- Nb4O5(2 0 1) surface in P42/nmc, no. 137: r²SCAN (remark: on (201), with the saddle 0.54 eV below the gas) barrier to splitting gaseous NH3 in r2SCAN 0.00 eV
- Ag2CdGeSe2S2 in C2: r2SCAN+rVV10 magnetic moment 0.0 μB per atom
- Hf4BN3 in Cmcm, no. 63: r²SCAN shear modulus 164 GPa, Young's modulus 406 GPa
- orthorhombic Bi2SiO5(3 1 0) surface in Cmc21, no. 36: r²SCAN (remark: about 1.4 eV less on a face of like energy) semilocal electron affinity 3.47 eV, semilocal ionisation energy 6.77 eV
- Nd4O4Se3 in Amm2, no. 38: HSE06 (remark: 4f levels left out) calculated least direct gap 2.24 eV, calculated band gap with spin-orbit coupling 2.16 eV; vs experimental value: band gap = 1.87 eV (diffuse reflectance), band gap = 1.9 eV (powder, diffuse reflectance)
- Ba7CaTa32O88 in P312: r²SCAN calculated band gap 4.0 eV
- AgIrTe4 in P2/m: HSE06 calculated band gap 0.0 eV
- Tm2Co3Si in P63/mmc: r²SCAN elongation of the equilibrium shape 1, flatness of the equilibrium shape 1.067, mean surface energy of the equilibrium shape 1.66 J/m², formation energy of a 5 nm particle -0.242 eV per atom, sphericity of the equilibrium shape 0.96
- HfWSi in P-62m, (10-10) surface: r²SCAN surface energy 2.6 J/m²
- Sc4Co3Cu in P4/mmm, no. 123: r2SCAN+rVV10 bulk modulus 102 GPa
- SrTi2Nb2O6 in P4/mmm, no. 123: r²SCAN formation energy -2.9 eV per atom
- Ag2PbHgTe2Se2 in C2: HSE06+D3 calculated least direct gap 0.14 eV, calculated band gap with spin-orbit coupling 0.00 eV, density 7.19 g/cm³, energy above competing phases 164 meV/atom
- CaAl2Se2S2 in Cccm, no. 66: HSE06 calculated band gap 4.3 eV
- YAG (Y3Al5O12) in Ia-3d, no. 230, (1 0 0) face: r²SCAN (remark: may be polar) surface energy 2.6 J/m²
- Zr3CdC2 in P63/mmc: r²SCAN calculated band gap 0.0 eV
- LiBaGe2 in Pnma, no. 62: r2SCAN+rVV10 elongation of the equilibrium shape 1.14, flatness of the equilibrium shape 1.432, share of the equilibrium shape on its main form of face 34 %, mean surface energy of the equilibrium shape 0.70 J/m², formation energy of a 5 nm particle -0.485 eV per atom, sphericity of the equilibrium shape 0.91
- Co2AlGe2 in P-3m1, no. 164, pair: Al Ge: a learned potential cost of the cheapest exchange of two atoms by a learned potential, in cells that it relaxed and DFT didn't -0.07 eV, height of the lowest other order in the smallest cells, or in any if it lies clearly below the crystal, by a learned potential, in cells that it relaxed and DFT didn't -30 meV per atom
- BiMgO3 in R3: HSE06 calculated least direct gap 2.61 eV
- CeIn2Bi in P4/mmm, no. 123: r²SCAN formation energy -0.6 eV per atom
- NaCu2Ga3 in Cmcm, no. 63: r²SCAN volume 17 Å³ per atom
- GaSiTe in R-3m, no. 166: r²SCAN electronic permittivity by r2SCAN 9.37
- Ca2TaMoO6 in P21/m, no. 11: HSE06 calculated least direct gap 2.37 eV, density 6.19 g/cm³, energy above competing phases 31 meV/atom
- C15 ZrCo2 in Fd-3m, no. 227: r²SCAN spin polarisation of the current, negative for the minority spin 50 %, lowest plasma frequency of any direction 3.21 eV, highest plasma frequency of any direction 3.21 eV, resistivity times mean free path 15.6 10⁻¹⁶ Ω m², resistivity times mean free path, along the best axis 15.6 10⁻¹⁶ Ω m², resistivity times mean free path, along the worst axis 15.6 10⁻¹⁶ Ω m²
- NiZr3N3 in P4/mmm, (001) surface, slab: large: RPBE adsorption energy of H by RPBE -0.231 eV